Computed values

crystal, space group, system, observed, method, remark, result
Zr₂CoS₄, Cm, -, -, r2SCAN, -, average on-site plus induced spin moment μ_s per Co 1.31 Bohr magnetons
CuAu-ordered Ga₀.₅Al₀.₅N, P4̄m2, -, -, r2SCAN, -, ordinary refractive index 2.198; refractive index for light polarized along the c axis 2.194
VBeLa₃S₇, P6₃, -, -, r2SCAN + spin-orbit coupling, -, magnetocrystalline anisotropy energy per unit volume 0.046 MJ/m³; E_MAE 0.077 meV per magnetic atom
OsOF₄, P2₁/c, -, -, r2SCAN+rVV10, -, EFG tensor eigenvalue V_zz for Os 13.3 ×10²¹ V/m²; quadrupole asymmetry parameter for osmium 0.91; magnitude of C_Q(Os) 276 MHz; highest Os NQR frequency 156 MHz
Rh₂S₃, Pbcn, structure from r2SCAN relaxation, "band gap 0.8 eV (300 K, thermal activation)", G0W0@HSE06, -, calculated band-gap energy 1.0 eV
Co₂La₄Ca₃, C2/m, -, -, r2SCAN, -, "ω_p 1.56 eV; root-mean-square Fermi velocity 2.16 ×10⁵ m/s; product of electrical resistivity ρ and carrier mean free path λ 47.7 ×10⁻¹⁶ Ω m²; ω_p,min 1.34 eV; ħω_p (max) 1.76 eV; figure of merit ρλ along the optimal transport axis 38.6 ×10⁻¹⁶ Ω m²"
rhombohedral perovskite AlLaO₃, -, vacancy-calcium pair (V(Al)–Ca(La)), -, r2SCAN, the host may rearrange around Ca_La–v_Al(+1); a lower state of Ca_La–v_Al(+1) may be missing; the host may rearrange around Ca_La–v_Al(0); a level of Ca_La–v_Al may be missing, donor level (1+/0) above E_v 0.11 eV
Cu₂SiO₃, Imm2, -, -, GW (G0W0@r2SCAN), -, "calculated smallest direct band-gap energy E_g,dir 2.54 eV; calculated E_gap with SO coupling 2.35 eV; calculated lowest direct bandgap including spin-orbit interaction 2.52 eV"
Cs2(N3)Br, P4/mbm, electrons, -, HSE06 + spin-orbit coupling, -, Seebeck coefficient at 300 K and a carrier concentration of 1e+18 cm⁻³ -451 μV/K; Seebeck coefficient at 300 K and a carrier concentration of 1e+19 cm⁻³ -258 μV/K; Seebeck coefficient at 300 K and a carrier concentration of 1e+20 cm⁻³ -116 μV/K; Seebeck coefficient at 300 K and a carrier concentration of 1e+21 cm⁻³ -36 μV/K
K₂P₃, Fmmm, electrons as charge carriers, -, HSE06 + spin-orbit coupling, -, peak relaxation-time-normalized power factor at 300 K 8.0 ×10¹⁰ W/(m K² s); peak relaxation-time-normalized power factor at 600 K 23 ×10¹⁰ W/(m K² s); peak relaxation-time-normalized power factor at 900 K 38 ×10¹⁰ W/(m K² s)
Rb2BiMg3F12, R-3m, -, -, r2SCAN, -, in-plane electron effective mass m*_ab 36 m₀
CrFeCs₂S₄, Fddd, -, -, r2SCAN, -, mean-field transition temperature T_MF 840 K; Θ_CW -803 K; magnon bandwidth W 204 meV